DFT results

Crystal; Space group; System; Method; Remark; Result; experiment
orthorhombic AgMg2GaSe4; Pmn21; -; PBEsol; -; hole eff. mass (directional harmonic avg.) 0.447 m_e; -
hexagonal Li2MgPb; P63/mmc; neutral antisite Li on the Pb sublattice, 24-atom host supercell; PBEsol; doubtful: the moment doesn't fit the electron count, so bands are partly filled on this k-mesh; "net magnetic moment of the simulation cell (spin only) 1.152 Bohr magnetons; maximum local spin moment 0.026 Bohr magnetons"; -
trigonal Al3P2As; P3m1; substitutional Ti on the Al site (next to 4 P), site fraction 1/12; PBE; doubtful: it includes the strain energy of another functional's geometry; energy of substitution 0.9 eV; -
hexagonal close-packed Zn; -; -; r2SCAN; doubtful: the k-mesh, or the interpolation on it, may be too coarse; "lattice parameter a 2.622 angstrom; cell length c 4.823 angstrom; ρ 7.559 g/cm³; mean nearest-neighbor separation 2.622 angstrom"; a = 2.665, c = 4.947 Å (293 K), density = 7.14 g/cm³ (hexagonal close-packed)
trigonal Cd3Mg3SSe5; P3m1; substitutional P on the Se site (site 2 of 5), site fraction 1/20; PBE; -; "lattice parameter a 4.271 angstrom; cell length c 20.91 angstrom; average distance from the dopant site to its 4 nearest neighbors 2.532 angstrom; change in cell volume per atom -0.619 %"; -
rhombohedral SnSiC2; R3m; -; PET-OMat-S (machine-learned potential); -; "Voigt–Reuss–Hill shear modulus 117.6 GPa; Young's modulus E in the Hill approximation 282.1 GPa; c11 322.8 GPa; c12 75.52 GPa; c13 57.74 GPa; c33 383.1 GPa"; -
(10-10)-oriented hexagonal HfC surface; P63mc; film 9.8 angstroms in thickness; PBE; -; VBM depth below vacuum 3.4 eV; -
hexagonal BN; P-6m2; nanosheet, 3 monolayers; PBE0@PBE; -; calculated minimum direct band gap 6.688 eV; BN (hexagonal (layered), P63/mmc): smallest direct gap = 6.42 eV (film, 300 K, photocurrent excitation spectroscopy)
VTaC2; R-3m; (11-20) surface, 6.2 Å film; r2SCAN; -; density of states N(E) averaged over approximately EF ± 0.2 eV 0.522 states/eV per atom; -
orthorhombic SnGeO4; Cmmm; -; PBEsol; doubtful: it includes the strain energy of another functional's geometry; formation energy -1.7 eV per atom; -
tetragonal CdZnSe2; P-4m2; neutral Se vacancy, 32-atom simulation cell, with respect to the elemental phases; PET-OMat-S (machine-learned potential); -; energy of formation 2.5 eV; -
(11-20)-oriented trigonal InYAl2N4 surface; P3m1; film 5.1 angstroms in thickness; PBE0@PBE; -; calculated band gap 2.5 eV; -
Ti4BNS2; P-3m1; O substituting for N, 1 in 4; PBE; doubtful: it includes the strain energy of another functional's geometry; energy of substitution -0.9 eV; -
trigonal TiZrS4; P-3m1; substitutional P on the S site (site 1 of 4), P doping level: 3.12%; r²SCAN+D3(BJ); -; "lattice parameter a 3.550 angstrom; cell length c 22.76 angstrom; average distance from the dopant site to its 3 nearest neighbors 2.457 angstrom; change in cell volume per atom -0.876 %"; -
2H-VS2; P63/mmc; sheet, 1 layer; LDA; doubtful; electron work function 6.1 eV; -
tetragonal HfZrO4; P-4m2; -1% biaxial strain in the (001) plane; PBEsol; -; "lattice parameter a 3.533 angstrom; cell length c 5.188 angstrom"; -
trigonal Cd2SSe; P3m1; -; PBE; -; "lattice parameter a 4.292 angstrom; cell length c 28.01 angstrom"; -
(0 0 1)-oriented monoclinic KSbS2 surface; C2/c; film 8.9 angstroms in thickness; HSE06@PBE; -; electron affinity 3.0 eV; -
(1 1 0)-oriented tetragonal Zn2SO surface; P4/mmm; film 9.5 angstroms in thickness; HSE06; -; VBM depth below vacuum 6.2 eV; -
trigonal Hf6O; P-31c; neutral O vacancy, in the hafnium-rich limit, using a cell of 42 atoms; PBEsol; -; energy of formation 0.1 eV; -
monoclinic TiSn2S6; C2/m; -; PET-OMAD-S+D3(BJ) (machine-learned potential); -; formation energy -0.8 eV per atom; -
HgZnTe2; P-4m2; neutral Zn interstitial, 32-atom cell; PBEsol; -; displacement d_max of the most displaced host atom 0.109 angstrom; -
orthorhombic In5P3As2; Imm2; -; PET-OMat-S (machine-learned potential); -; "Voigt–Reuss–Hill shear modulus 29.05 GPa; Young's modulus E in the Hill approximation 73.79 GPa"; -
(11-20)-oriented rhombohedral CdInAlO4 surface; R3m; film 5.0 angstroms in thickness; SevenNet-l3i5+D3(BJ) (machine-learned potential); -; surface energy γ 1.2 J/m²; -
trigonal GaAlNP; P3m1; -; PET-OMat-S (machine-learned potential); -; "c44 50.64 GPa; isotropic Poisson ratio (VRH) 0.276; calculated Vickers hardness (empirical relation) 8.316 GPa; longitudinal acoustic velocity (polycrystalline average) 6.876 km s⁻¹; S-wave velocity of the polycrystalline material 3.825 km s⁻¹; elastic Debye temperature θD 507.3 K"; -
rhombohedral TaNbC2; R-3m; neutral N interstitial defect, 28-atom simulation cell, with respect to the elemental phases; PBEsol; -; energy of formation 3.6 eV; -
Mg2Ga3AlO8; Imm2; neutral Ga vacancy (6-fold site), 28-atom cell; LDA; -; "net magnetic moment of the simulation cell (spin only) 2.999 Bohr magnetons; maximum local spin moment 0.374 Bohr magnetons"; -
orthorhombic PdAuSn8; C222; -; r2SCAN; -; density of states N(E) averaged over approximately EF ± 0.2 eV 0.368 states/eV per atom; -
monoclinic GeBiSbTe4; C2/m; nanosheet, layer number N = 1; r²SCAN+rVV10; -; VBM depth below vacuum 5.2 eV; -
YIn3N4; Pm-3m; neutral Y vacancy, 32-atom cell; PBEsol; -; density of states N(E) averaged over approximately EF ± 0.4 eV 0.566 states/eV per atom; -
orthorhombic PtPd2Ni3Si3; Amm2; -; PBEsol; -; density of states N(E) averaged over approximately EF ± 0.2 eV 0.250 states/eV per atom; -
(11-20)-oriented trigonal CdHgSe2 surface; P3m1; film 8.8 angstroms in thickness; HSE06; -; calculated band gap 1.8 eV; -